Computed values

SrCaN$_{4}$ (C2, monoclinic), uniaxially strained by -1% along [010] by LAK => density of states within about 0.2 eV of the Fermi level 0.432 states/eV per atom
IrRu$_{2}$ (Immm, orthorhombic) by DFT (r2SCAN) => density of states within about 0.2 eV of the Fermi level 0.910 states/eV per atom, mean Fermi velocity 6.011 10⁵ m/s, Drude plasma energy (mean over directions) 9.565 eV, resistivity times mean free path, ρλ (mean over directions) 4.201 10⁻¹⁶ Ω m²
tellurium(IV) oxide (Fdd2, orthorhombic), P = 15 GPa by TASK => computed smallest direct gap 4.962 eV [experimental value: TeO2 (alpha-TeO2 (paratellurite), P41212) at ambient pressure: smallest direct gap 3.79 eV (powder, diffuse reflectance spectroscopy)]
YInSe2 (R3m) by DFT (PBEsol) (remark: doubtful: it relaxed to a cell whose proportions differ from the given one's by over 8%) => lowest optical phonon at the zone centre (negative if imaginary) 48.63 cm⁻¹
B$_{4}$P$_{3}$Sb (P3m1, trigonal) by DFT (r2SCAN) => volume 13.2 Å³ per atom
Pb3GeS3Se (Pmmm) by DFT (r2SCAN) => lowest optical phonon at the zone centre (negative if imaginary) -157.3 cm⁻¹
Sc$_{2}$Si (P$\bar{6}$2m, hexagonal) by optB88-vdW => density of states within about 0.2 eV of the Fermi level 1.366 states/eV per atom
BeHg$_{5}$Se$_{4}$Te$_{2}$ (P3m1, trigonal) by DFT (r2SCAN) => density 7.435 g/cm³, mean distance to the nearest neighbour 2.614 Å, lattice constant a 4.335 Å, lattice constant c 21.72 Å, mean distance from the Be site to its 4 nearest neighbours 2.530 Å
TiSnS$_{2}$Te$_{2}$ (P3m1, trigonal) by HSE12s => computed band gap 0.00 eV
MgSeO4 (I-4), -1.5% biaxial strain in the (001) plane by hybrid DFT (HSE06) => computed band gap 6.29 eV
Hf2TaCN (R3m) by PET-MAD-S 1.6 (machine-learned potential) => lowest optical phonon at the zone centre (negative if imaginary) 80.10 cm⁻¹
indium monophosphide, +2% biaxial strain parallel to (110) by DFT (r2SCAN) => lowest optical phonon at the zone centre (negative if imaginary) 280.4 cm⁻¹
lanthanum sulfofluoride (P$\bar{6}$m2, hexagonal), fixed LaSeF cell by B3PW91 => computed smallest direct gap 3.059 eV [experimental value: unstrained LaSF (tetragonal, PbFCl type, P4/nmm): optical gap 3.0 eV (diffuse reflectance)]
AlPTeSe$_{3}$ (P1, triclinic) by hybrid DFT (HSE06) => computed smallest direct gap 1.958 eV
TiNb$_{2}$Si$_{2}$C$_{5}$ (P3m1, trigonal) by DFT-LDA => volume 12.0 Å³ per atom
K$_{2}$InTlI$_{6}$ (R3, rhombohedral) by DFT-LDA => energy of formation -1.17 eV per atom
MgZn$_{2}$O$_{3}$ (I$\bar{4}$m2, tetragonal), P = 2 GPa by DFT (r2SCAN) => mean lattice thermal conductivity at 300 K 33.34 W/(m K), lattice thermal conductivity across the c axis at 300 K 36.99 W/(m K), mean lattice thermal conductivity at 300 K with a single isotope of each element 36.21 W/(m K)
Zn$_{2}$CdSe$_{3}$ (Cmc2$_{1}$, orthorhombic) by r²SCAN+D4 => volume 24.3 Å³ per atom
MgZnS2 (I-42d) by DD-RSH-CAM => computed band gap 4.74 eV
aluminium monotelluride (R$\bar{3}$m, rhombohedral) by r²SCANh => computed band gap 1.69 eV
TaW$_{3}$Ru$_{2}$ (Cmm2, orthorhombic) by LDA (VWN) => density of states within about 0.2 eV of the Fermi level 0.981 states/eV per atom
HfCoZn (Cmcm, orthorhombic), uniaxially strained by +0.75% along [100] by SevenNet-l3i5 (machine-learned potential) => lowest optical phonon at the zone centre (negative if imaginary) 89.04 cm⁻¹
antiperovskite La$_{3}$InC by hybrid DFT (HSE06) => density of states within about 0.4 eV of the Fermi level 0.479 states/eV per atom, highest zone-centre vibration of the computed cell 395.0 cm⁻¹
Y6WO12 (R-3) by WC (remark: doubtful: it includes the strain energy of another functional's geometry) => energy of formation -3.45 eV per atom [experimental value: formation enthalpy -6694 kJ/mol]